{"formula": "TaCu2", "sg": "Immm, No. 71", "xc": "PBEsol", "formation energy from the elements [eV atom⁻¹]": 0.14}
{"formula": "Ba2Ir2Al7Cd", "sg": "P2/m, No. 10", "xc": "MACE-MPA-0 (machine-learned potential)", "K0 [GPa]": 59}
{"formula": "CrRu2ZnN", "sg": "P4/mmm, No. 123", "xc": "HSE06", "magnetization M [μB per atom]": 0.51}
{"formula": "Hf4CN2", "sg": "P1, No. 1", "case": "ordered, space group P1, 25% unlike pairs", "xc": "PBEsol", "formation energy from the elements [eV atom⁻¹]": -1.38}
{"formula": "YMnRh2", "sg": "Pmmm, No. 47", "xc": "PBEsol", "volume per atom [Å3/atom]": 16.3}
{"formula": "TaNb", "sg": "P4/mmm", "xc": "MS1", "volume per atom [Å3/atom]": 17.7}
{"formula": "Sc4Mn4PbSi3", "sg": "I4mm", "case": "spins ferromagnetic", "xc": "r²SCAN", "near-Fermi-level density of states (DOS, window half-width ≈ 0.4 eV) [states/eV per atom]": 0.618, "spin polarization near EF [%]": -3.07, "maximum atom-resolved spin moment [μB]": 2.596}
{"formula": "NbCoCu4", "sg": "F-43m, No. 216", "xc": "MACE-MPA-0 (machine-learned potential)", "G_VRH [GPa]": 70.28, "E_VRH [GPa]": 186.1, "elastic tensor component C11 [GPa]": 286.8, "elastic tensor component C12 [GPa]": 120.8, "elastic tensor component C44 [GPa]": 62.88, "Voigt-Reuss-Hill Poisson ratio ν_VRH": 0.324}
{"formula": "Zr2Ni3", "sg": "Cmce", "xc": "PBEsol", "formation energy from the elements [eV atom⁻¹]": -0.41}
{"formula": "Co3AgCu4", "sg": "Cm, No. 8", "xc": "HSE06", "remark": "doubtful: it includes the strain energy of another functional's geometry", "formation energy from the elements [eV atom⁻¹]": 0.12}
{"formula": "MnCo2Pd", "sg": "P3m1", "xc": "rMS-RPBEl", "near-Fermi-level density of states (DOS, window half-width ≈ 0.2 eV) [states/eV per atom]": 0.771, "mean Fermi velocity ⟨vF⟩ [10⁵ m/s]": 3.096, "spin polarization near EF [%]": -54.27, "maximum atom-resolved spin moment [μB]": 3.512}
{"formula": "ZnSiO3", "sg": "R32", "case": "-0.5% biaxial strain in the (0001) plane", "xc": "r²SCAN", "volume per atom [Å3/atom]": 8.8, "measured": "unstrained ZnSiO3 (C2/c): volume = 11.05 Å³/atom (diffraction)"}
{"formula": "Au2Pb3", "sg": "P6_3/mmc, No. 194", "case": "(0001) in-plane biaxial strain of +0.5%", "xc": "r²SCAN", "volume per atom [Å3/atom]": 27.1}
{"formula": "Au3AgSn3", "sg": "Cm, No. 8", "xc": "PBEsol", "volume per atom [Å3/atom]": 21.6}
{"formula": "CoPt6In", "sg": "P4/mmm", "case": "-0.5% biaxial strain in the (001) plane", "xc": "PBEsol+DMFT", "remark": "not the ground state", "largest long-lived d-shell local moment in the paramagnetic state [μB]": 1.656, "maximum equal-time d-shell moment [μB]": 1.916, "quasiparticle mass enhancement": 2.318}
{"formula": "CrW3C2N2", "sg": "P3m1", "xc": "rSCAN", "remark": "doubtful: it includes the strain energy of another functional's geometry", "formation energy from the elements [eV atom⁻¹]": -0.22}
{"formula": "Gd2Pd6In", "sg": "P-3m1", "xc": "r²SCAN", "ΘD (elastic) [K]": 191.7}
{"formula": "PbGe2Si5", "sg": "Pmm2, No. 25", "case": "pressurized to 4 GPa", "xc": "r²SCAN", "volume per atom [Å3/atom]": 21.7}
{"formula": "Ga4AsSb3", "sg": "I-42m", "xc": "vdW-DF-C09", "volume per atom [Å3/atom]": 27.7}
{"formula": "RuO2", "sg": "C2/m", "xc": "MACE-MPA-0 (machine-learned potential)", "volume per atom [Å3/atom]": 11.6, "measured": "RuO2 (P42/mnm): volume = 10.45 Å³/atom (diffraction)"}
{"formula": "In5GaAs3Sb3", "sg": "Pmm2, No. 25", "xc": "PBEsol", "reflectance at 589 nm [%]": 41.44, "n at 589 nm": 3.905, "n at 193 nm": 0.787, "imaginary part of the refractive index at 193 nm": 2.130}
{"formula": "Rb2RuF6", "sg": "P-3m1, No. 164", "xc": "HSEsol", "magnetization M [μB per atom]": 0.22}
{"formula": "Fe2PtPdNi4", "sg": "Pmm2, No. 25", "xc": "rMS-RPBEl", "remark": "doubtful: it includes the strain energy of another functional's geometry", "formation energy from the elements [eV atom⁻¹]": -0.16}
{"formula": "pyrochlore Bi2Sn2O7", "sg": "Fd-3m, No. 227", "case": "uniaxial [110] strain of +2%, laterally clamped", "xc": "r²SCAN", "mean nearest-neighbour (NN) spacing [Å]": 2.141, "minimum first-shell distance around Sn [Å]": 2.068, "longest center-to-vertex distance in the Sn coordination polyhedron [Å]": 2.101}